Benchmark for C5H6Cl2GaN (P-1)

Volume. Experiment gives 13.29 Å³/atom (143 K, diffraction). Calculations give 12.61 Å³/atom with r²SCAN+rVV10.